DFT results

When Bi1 Ga1 O6 Te1 in P312, no. 149 is calculated with HSE06, the theoretical minimum direct energy gap is 3.829 eV, the polycrystalline shear modulus in the Voigt-Reuss-Hill approximation is 69.54 GPa, the isotropic Young's modulus in the Voigt–Reuss–Hill (VRH) scheme is 181.1 GPa, the C11 is 281.2 GPa, the C12 is 130.8 GPa and the C13 is 98.04 GPa. In experiments on it, the band gap is 3.49 eV (298 K, UV-vis diffuse reflectance).

We ran TM on Al1 Co1 Ga1 in P4₂/mmc, no. 131 (under uniaxial strain of +3% in the [001] direction) and found that its average volume per atom is 14.6 Å3/atom.

We ran vdW-DF2 on La3CuN3 in P4/mmm and found that its electronic DOS in a window of about ±0.2 eV centered on the Fermi energy is 0.299 states/eV per atom, its polycrystalline shear modulus in the Voigt-Reuss-Hill approximation is 52.64 GPa, its isotropic Young's modulus in the Voigt–Reuss–Hill (VRH) scheme is 134.5 GPa, its C11 is 173.5 GPa, its C12 is 58.27 GPa and its C13 is 58.78 GPa.

When niobium diarsenide in C2/m, no. 12 (+2.4% (001) biaxial strain) is calculated with BEEF-vdW, the average volume per atom is 19.2 Å3/atom. Experimentally, unstrained NbAs2 (C2/m) has a volume of 18.01 Å³/atom (295 K, diffraction).

We ran HSE06+D3(BJ) on Hf2Zr2Se7Te in Cm (+2% uniaxial strain along [001]) and found that its theoretical minimum direct energy gap is 0.375 eV.

When MgCo6GaC2 in Fm-3m (spins ferromagnetic) is calculated with PBEsol, the average volume per atom is 10.2 Å3/atom.

We ran TM on K2 Nb1 S4 V1 in P-6m2, no. 187 and found that its theoretical energy band gap is 0.27 eV.

When C1 In1 Yb3 in Pm-3m, no. 221 is calculated with WC (remark: doubtful: differences from other cells or methods may come from unequal k-meshes, smearings or other settings), the electronic DOS in a window of about ±0.2 eV centered on the Fermi energy is 2.809 states/eV per atom.

We ran r²SCAN on Nb1 O4 P1 in C2/c, no. 15 and found that its median of the optical transition energies is 6.710 eV.

We ran EAM (force field) on Mo1 Ni2 Ta1 Ti2 in P4mm, no. 99 (remark: doubtful: it relaxed to a cell whose proportions differ from the given one's by over 8%) and found that its lowest optical-branch frequency at the BZ center (negative for an imaginary mode) is 97.10 cm^-1.

When Nb1 Pt3 S4 Se4 in P-6m2, no. 187 is calculated with r²SCAN+D3(BJ), the electronic DOS in a window of about ±0.4 eV centered on the Fermi energy is 0.576 states/eV per atom.

We ran LDA on C₁₄H₁₀P₄ in P-1, no. 2 (remark: doubtful: it includes the strain energy of another functional's geometry) and found that its formation energy from the elements is 0.13 eV/atom.

When Al1 Ga2 In5 N8 in P3m1, no. 156 ([1-100], [11-20] shear strain component = +2.25%) is calculated with HSE06, the mean nearest-neighbour distance is 2.017 Å, the smallest first-neighbour distance of gallium is 1.925 Å and the distance from Ga to its farthest first-shell neighbor is 2.055 Å.

When C₄H₅BrN₂O in P-1, no. 2 (under 3 GPa pressure) is calculated with PET-OMat-S+D3(BJ) (machine-learned potential), the lowest optical-branch frequency at the BZ center (negative for an imaginary mode) is 73.80 cm^-1.

We ran HSE06 on FeAlGe in P4/nmm and found that its theoretical energy band gap is 0.00 eV.

When Cu2 Pt1 Sc3 in P4/mmm, no. 123 is calculated with PBEsol, the C33 is 158.1 GPa, the C44 is 54.84 GPa, the νH is 0.311, the polycrystalline P-wave velocity is 4.857 km s⁻¹, the vt (polycrystal) is 2.543 km s⁻¹ and the elastic Debye temperature θD is 330.5 K.

We ran WC+SOC on CaIn in Pm-3m and found that its electronic DOS in a window of about ±0.2 eV centered on the Fermi energy is 0.488 states/eV per atom and its ⟨vF⟩ is 8.611 10⁵ m/s.

We ran optB86b-vdW on β-tin in I4₁/amd, no. 141 and found that its electronic DOS in a window of about ±0.2 eV centered on the Fermi energy is 0.485 states/eV per atom and its ⟨vF⟩ is 12.54 10⁵ m/s.

When Y2Pt2In in P4/mbm (+3% biaxial strain in the (001) plane) is calculated with r²SCAN+SOC, the strain energy per atom is 19.24 meV per atom and the direction-averaged in-plane stress σip (positive for tension) is 4.618 GPa.

We ran r²SCAN on Al3 Zn3 Zr2 in Pmmm, no. 47 and found that its electronic DOS in a window of about ±0.2 eV centered on the Fermi energy is 0.281 states/eV per atom.

When Mg5 Pb2 S4 Se3 in R3m, no. 160 is calculated with MS1, the theoretical minimum direct energy gap is 1.292 eV.

We ran PBEsol on Li1 S3 Ta1 in Pnma, no. 62 (+3% (010) biaxial strain) and found that its average volume per atom is 18.5 Å3/atom.

When ordered Hf₀.₅Ti₂.₅C₂ in P3m1, no. 156 is calculated with LDA (remark: doubtful: it includes the strain energy of another functional's geometry), the formation energy from the elements is -0.74 eV/atom.

We ran PBEsol on As1 Ga4 N1 P2 in P3m1, no. 156 and found that its formation energy from the elements is -0.23 eV/atom.

When bismuth phosphide in R-3m, no. 166 (under 0.5 GPa pressure) is calculated with HSE06, the electronic DOS in a window of about ±0.2 eV centered on the Fermi energy is 0.047 states/eV per atom.

We ran HSE06 on As3 Ga2 In4 N3 in P3m1, no. 156 (+2.25% (0001) biaxial strain) and found that its theoretical energy band gap is 0.00 eV.

When Pt1 S3 Se3 Sn2 in P3m1, no. 156 (under uniaxial strain of +1% in the [1-100] direction) is calculated with TPSSh, the theoretical minimum direct energy gap is 1.812 eV.

When CrB-type zirconium monosilicide is calculated with WC, the electronic DOS in a window of about ±0.2 eV centered on the Fermi energy is 0.278 states/eV per atom and the ⟨vF⟩ is 4.794 10⁵ m/s.

We ran vdW-DF3-opt1 on Al5 Cu2 Ta1 in I4/mmm, no. 139 (under 6 GPa pressure) and found that its electronic DOS in a window of about ±0.2 eV centered on the Fermi energy is 0.367 states/eV per atom.

We ran PBEsol on Ge1 N1 Sc3 in Pm-3m, no. 221 (under 12 GPa pressure) and found that its average volume per atom is 14.8 Å3/atom.

We ran N12 on Pb2 S3 Se1 Sn2 in Cmmm, no. 65 (under uniaxial strain of -0.5% in the [001] direction) and found that its strain energy per atom is 0.179 meV per atom and its axial stress under uniaxial loading (tensile positive) is -0.321 GPa.

We ran MACE-MPA-0 (machine-learned potential) on Ga3 Ge2 O14 Sr3 Ta1 in P321, no. 150 (+3% equibiaxial strain in (0001), other strain components zero) and found that its strain energy per atom is 13.76 meV per atom and its direction-averaged in-plane stress σip (positive for tension) is 4.927 GPa.